Calculated properties

Calculations on the (100) surface of MoRuNi (space group C2/m) (9.3 Å film) with DFT-r2SCAN yield a DOS near E$_F$ (about ±0.2 eV) of 0.930 states/eV per atom.
With r2SCAN+rVV10, we obtain for rock-salt ZrN (space group Fm$\bar{3}$m, no. 225) a volume of 12.0 Å³/atom. In experiments on it, the volume is 11.99 Å³/atom (diffraction).
Calculations on HfTiO$_4$ (space group P2/c, no. 13) with DFT-PBEsol yield an average distance d$_{avg}$ from Hf to the 6 nearest atoms of 2.057 Å.
Calculations on Ge substituting for As (site 3 of 3) in Al6PAs3Sb2 (space group P1) (1 in 6) with DFT-PBE yield a ΔE$_{sub}$ of 1.38 eV.
Calculations on a (11$\bar{2}$0) slab of ScGaN$_2$ (space group P3m1, no. 156) (thickness t = 5.0 Å) with DFT-r2SCAN yield an electron affinity of 2.70 eV.
With DFT-PBEsol, we obtain for a (100) slab of YMnSi (space group P4/nmm, no. 129) (thickness t = 7.7 Å) a DOS near E$_F$ (about ±0.2 eV) of 0.957 states/eV per atom, a spin polarization around the Fermi energy of -11.62 % and a maximum spin magnetic moment on a single atom of 2.183 Bohr magnetons.
Calculations on a (101) slab of BaCu$_2$As$_2$ (space group I4/mmm, no. 139) (thickness t = 3.9 Å) with optB88-vdW yield a vacuum work function of 4.56 eV.
Calculations on GaB$_5$As$_6$ (space group Cm, no. 8) with DFT-PBE (remark: doubtful) yield an electron band mass of 0.32 m0.
Calculations on HfSnGe2O8 (space group P2/m) with DFT-PBEsol yield an electron band mass of 0.26 m0.
With PBE+D3(BJ), we obtain for a sheet of ZrSSe (space group P3m1) (2 layers) an ionization energy of 5.77 eV.
With MACE-MPA-0 (machine-learned potential), we obtain for a (001) slab of NiAl$_2$ (space group Immm, no. 71) (thickness t = 16.0 Å) an E$_{surf}$ of 1.27 J m⁻².
Calculations on the (010) surface of LiSr2Ge3 (space group Pnnm) (11.7 Å film) with DFT-PBE yield a vacuum work function of 2.05 eV.
With DFT-PBEsol, we obtain for a neutral germanium antisite on the silicon site in GeSiS$_2$Se$_2$ (space group C2, no. 5) (30-atom supercell, referenced to the pure elements) (remark: doubtful: it includes the strain energy of another functional's geometry) a defect formation energy of 0.96 eV.
With DFT (LDA), we obtain for a neutral Al-on-Mg antisite in MgAl3 (space group Cmmm) (32-atom cell) (remark: doubtful: the k-mesh, or the interpolation on it, may be too coarse) a DOS near E$_F$ (about ±0.4 eV) of 0.351 states/eV per atom.
Calculations on CoLiO4 (space group Cmmm) with MACE-MPA-0 (machine-learned potential) (remark: doubtful: it relaxed to a cell whose proportions differ from the given one's by over 8%) yield a volume of 10.5 Å³/atom.
Calculations on a (11$\bar{2}$0) slab of Ga$_2$NAs (space group R3m, no. 160) (thickness t = 7.3 Å) with DFT-PBE yield an electron affinity of 4.43 eV.
With DFT-PBEsol, we obtain for a neutral oxygen monovacancy in rutile GeO$_2$ (space group P4$_2$/mnm, no. 136) (24-atom simulation cell, -0.5% equibiaxial strain parallel to (001)) a mean outward displacement of first-shell atoms from the defect site of -0.057 Å and a maximum host-atom displacement of 0.106 Å.
Calculations on the (10-11) surface of RhCo (space group R-3m) (9.0 Å film) with DFT-r2SCAN yield a calculated energy band gap of 0.00 eV.
With DFT-r2SCAN, we obtain for the (11-20) surface of AlCu (space group P-6m2) (11.0 Å film) a vacuum work function of 4.10 eV.
With DFT-PBEsol, we obtain for neutral copper at an interstitial site in SiGe$_5$N$_8$ (space group Pm, no. 6) (28-atom supercell, referenced to the pure elements) a defect formation energy of 3.29 eV.
Calculations on a (001) slab of TaVO$_5$ (space group P2$_1$/m, no. 11) (thickness t = 12.4 Å) with LDA+U (remark: doubtful: it includes the strain energy of another functional's geometry) yield an E$_{surf}$ of 0.89 J m⁻².
Calculations on Y$_2$ZnHg (space group Fm$\bar{3}$m, no. 225) with revPBE yield a DOS near E$_F$ (about ±0.4 eV) of 0.910 states/eV per atom.
Calculations on a (11$\bar{2}$0) slab of CuZnSTe (space group R3m, no. 160) (thickness t = 7.6 Å) with DFT-PBEsol yield a calculated energy band gap of 0.26 eV.
Calculations on the (11-20) surface of PbSiC2 (space group P3m1) (6.8 Å film) with HSE06@PBE yield a calculated energy band gap of 0.77 eV.
Calculations on a neutral antimony monovacancy in LaPtSb (space group F$\bar{4}$3m, no. 216) (supercell size: 24 atoms) with DFT-PBEsol (remark: doubtful) yield a net spin magnetization integrated over the cell of 0.391 Bohr magnetons and a maximum spin magnetic moment on a single atom of 0.013 Bohr magnetons.
Calculations on a neutral oxygen monovacancy (next to 1 Hf, 1 Sn and 1 Ti) in Hf$_2$TiSnO$_8$ (space group Immm, no. 71) (supercell size: 24 atoms) with DFT-PBE yield a calculated largest E$_g$ near the Fermi energy of 1.159 eV and a calculated HOMO-LUMO energy gap ΔE$_{HL}$ of 1.159 eV.
Calculations on zinc-blende SiGe (space group F$\bar{4}$3m, no. 216) with MACE-MPA-0 (machine-learned potential) yield a volume of 21.7 Å³/atom.
Calculations on the (100) surface of LaScAl2O6 (space group Imm2) (7.9 Å film) with DFT-PBEsol yield an average distance from each atom to its closest neighbor of 1.946 Å, a slab thickness d between the centres of the outermost atoms of 7.340 Å and a shortest interatomic contact of 1.794 Å.
With revPBE, we obtain for a (11$\bar{2}$0) slab of In$_2$NAs (space group P3m1, no. 156) (thickness t = 7.7 Å) (remark: doubtful: it includes the strain energy of another functional's geometry) an E$_{surf}$ of 0.11 J m⁻².
With DFT-PBEsol, we obtain for KRbMn2F6 (space group Fm-3m) (remark: not the ground state) a magnetic moment of 1.00 μB/atom.
Calculations on a selenium-on-bromine substitution in RbPb$_2$PBr$_2$ (space group P$\bar{6}$m2, no. 187) (12.5% Se substitution) with DFT-r2SCAN (remark: doubtful: the moment doesn't fit the electron count, so bands are partly filled on this k-mesh) yield a net spin magnetization integrated over the cell of 0.744 Bohr magnetons and a maximum spin magnetic moment on a single atom of 0.093 Bohr magnetons.
With DFT-PBE, we obtain for the (110) surface of monoclinic Nb6C5 (space group C2/m) (13.6 Å film) a vacuum work function of 3.34 eV.